Q: What does r²SCAN give for U2HfB4 [Immm] (no spin)?
A: The crystallographic density D$_x$ is 14.05 g cm⁻³, the energy of cohesion is 6.53 eV atom⁻¹ and the DOS at the Fermi level is 0.895 per eV per atom.

Q: What does r2SCAN+rVV10 give for tetragonal Cu$_2$HgSiS$_4$ [I$\bar{4}$, #82]?
A: The crystallographic density D$_x$ is 5.27 g cm⁻³, the decomposition energy (negative if stable) is 23 meV per atom and the energy of cohesion is 3.74 eV atom⁻¹.
Experiment gives Cu2HgSiS4 (wurtz-stannite, Pmn21) a density of 5.218 g/cm³ (300 K, X-ray).

Task: estimate the r²SCAN result for MgAgSb [F-43m].
Answer: crystallographic density D$_x$ 5.88 g cm⁻³, decomposition energy (negative if stable) 197 meV per atom, energy of cohesion 2.47 eV atom⁻¹ and DOS at the Fermi level 0.39 per eV per atom

Q: What does r2SCAN+U give for monoclinic MnRuO$_4$ [P2/c, #13]?
A: The crystallographic density D$_x$ is 6.14 g cm⁻³ and the DOS at the Fermi level is 0.24 per eV per atom.

Q: What does r²SCAN give for tetragonal BaPd$_2$As$_2$ [P4/nmm, #129]?
A: The crystallographic density D$_x$ is 7.85 g cm⁻³, the decomposition energy (negative if stable) is 16 meV per atom, the energy of cohesion is 4.03 eV atom⁻¹ and the DOS at the Fermi level is 0.56 per eV per atom.

Q: What does LDA give for orthorhombic YTh$_2$Fe [Cmcm, #63]?
A: The crystallographic density D$_x$ is 10.41 g cm⁻³ and the DOS at the Fermi level is 1.05 per eV per atom.

Task: estimate the r2SCAN+U result for Fe2AsF3 [I-4m2].
Answer: crystallographic density D$_x$ 3.80 g cm⁻³ and decomposition energy (negative if stable) 340 meV per atom

Q: What does r²SCAN give for Li4HgS3 [C2/m]?
A: The crystallographic density D$_x$ is 3.43 g cm⁻³, the decomposition energy (negative if stable) is 26 meV per atom and the energy of cohesion is 3.12 eV atom⁻¹.

Task: estimate the r2SCAN+rVV10 result for zinc-blende BP [F$\bar{4}$3m, #216].
Answer: crystallographic density D$_x$ 2.98 g cm⁻³, decomposition energy (negative if stable) -305 meV per atom and energy of cohesion 5.42 eV atom⁻¹
Measurements on it find a density of 2.9 g/cm³ (cubic, 298 K) and a cohesive energy of 5.14 eV per atom (with the zero-point energy taken out).

Task: estimate the r²SCAN result for cubic TiGa$_3$ [Pm$\bar{3}$m, #221].
Answer: crystallographic density D$_x$ 6.92 g cm⁻³, energy of cohesion 3.63 eV atom⁻¹ and DOS at the Fermi level 0.564 per eV per atom

Q: What does r²SCAN give for monoclinic CdVF$_4$ [P2$_1$/c, #14]?
A: The crystallographic density D$_x$ is 5.31 g cm⁻³, the decomposition energy (negative if stable) is 67 meV per atom, the energy of cohesion is 4.29 eV atom⁻¹ and the DOS at the Fermi level is 0.04 per eV per atom.

Task: estimate the r2SCAN+rVV10 result for NbVO4 [I41md].
Answer: crystallographic density D$_x$ 5.26 g cm⁻³, decomposition energy (negative if stable) -30 meV per atom and energy of cohesion 6.72 eV atom⁻¹